Compound	Space group	System	Method	Result	experiment
LaZr2Ni	P4/mmm, tetragonal	-	r2SCAN	density of states N(E) averaged over approximately E_F ± 0.2 eV 1.209 states/eV per atom; average v_F 2.626 10⁵ m/s; direction-averaged Drude plasma frequency 3.960 eV; bare in-plane plasma frequency ω_p,ab 3.884 eV; unscreened plasma frequency along c 4.108 eV; direction-averaged resistivity scaling figure of merit (ρ_0λ) 12.97 10⁻¹⁶ Ω m²	-
Mg2Ge	P-62m, hexagonal	-	PBEsol	density of states N(E) averaged over approximately E_F ± 0.2 eV 0.236 states/eV per atom; Hill shear modulus 33.59 GPa; modulus of elasticity (Hill average) 84.04 GPa; total-energy difference E − E_Fm-3m 42.49 meV atom⁻¹; ν (Hill average) 0.251; polycrystalline longitudinal sound velocity 5.460 km/s	Mg2Ge (Fm-3m): shear modulus = 46.9 GPa (single crystal, isotropic average of measured single-crystal elastic constants)
Hf2NbSn	P4/mmm	-	PBEsol	density of states N(E) averaged over approximately E_F ± 0.2 eV 0.682 states/eV per atom; average v_F 3.923 10⁵ m/s; Hill shear modulus 54.80 GPa; modulus of elasticity (Hill average) 143.9 GPa; second-order elastic constant C11 174.0 GPa; second-order elastic constant C12 121.8 GPa	-
HfZrMoRh	P4mm, tetragonal	-	PBEsol	density of states N(E) averaged over approximately E_F ± 0.2 eV 0.818 states/eV per atom; average v_F 3.350 10⁵ m/s; Hill shear modulus 56.09 GPa; modulus of elasticity (Hill average) 152.4 GPa; second-order elastic constant C11 238.2 GPa; second-order elastic constant C12 180.3 GPa	-
Al2In2NAsSb2	Fmm2, orthorhombic	-	HSE06	density of states N(E) averaged over approximately E_F ± 0.2 eV 0.034 states/eV per atom	-
BaTl2	Imma	-	r2SCAN	density of states N(E) averaged over approximately E_F ± 0.2 eV 0.276 states/eV per atom	-
MgZrCo	Cmcm, orthorhombic	at 3 GPa	PBEsol	density of states N(E) averaged over approximately E_F ± 0.2 eV 0.691 states/eV per atom	-
MgSc2In	Fm-3m, cubic	-	HSE06	density of states N(E) averaged over approximately E_F ± 0.2 eV 0.526 states/eV per atom; average v_F 4.159 10⁵ m/s	-
Ta4RhCu	Cmmm, orthorhombic	-	optB86b-vdW	density of states N(E) averaged over approximately E_F ± 0.2 eV 1.013 states/eV per atom	-
NbZr2CN2	Imm2, orthorhombic	constrained to the HfZr2CN2 lattice	HSE06	density of states N(E) averaged over approximately E_F ± 0.2 eV 0.267 states/eV per atom	-
LaNiZnGa	R3m, rhombohedral	-	HSE12+SOC	density of states N(E) averaged over approximately E_F ± 0.2 eV 0.494 states/eV per atom; average v_F 4.338 10⁵ m/s	-
Fe5SiAs	P4/mmm, tetragonal	-	HSE06	density of states N(E) averaged over approximately E_F ± 0.2 eV 0.320 states/eV per atom; near-E_F spin polarization -18.52 %; maximum local spin moment 2.738 μB	-
CaLaSi2	Amm2, orthorhombic	-	r2SCAN	density of states N(E) averaged over approximately E_F ± 0.2 eV 0.610 states/eV per atom; average v_F 3.102 10⁵ m/s; direction-averaged Drude plasma frequency 2.835 eV; direction-averaged resistivity scaling figure of merit (ρ_0λ) 21.73 10⁻¹⁶ Ω m²	-
RuB2-type OsB2	-	(001) in-plane biaxial strain of +2%	rMS-RPBEl	density of states N(E) averaged over approximately E_F ± 0.2 eV 0.207 states/eV per atom; elastic strain energy 14.76 meV atom⁻¹; mean biaxial stress (tension positive) 12.46 GPa	-
Pt2AgIn	P4/mmm, tetragonal	-	optB86b-vdW	density of states N(E) averaged over approximately E_F ± 0.2 eV 0.248 states/eV per atom; average v_F 5.764 10⁵ m/s	-
Li2AuSi	F-43m, cubic	constrained to the Li2AuGe lattice	r²SCAN+SOC	density of states N(E) averaged over approximately E_F ± 0.2 eV 0.257 states/eV per atom; average v_F 9.369 10⁵ m/s	-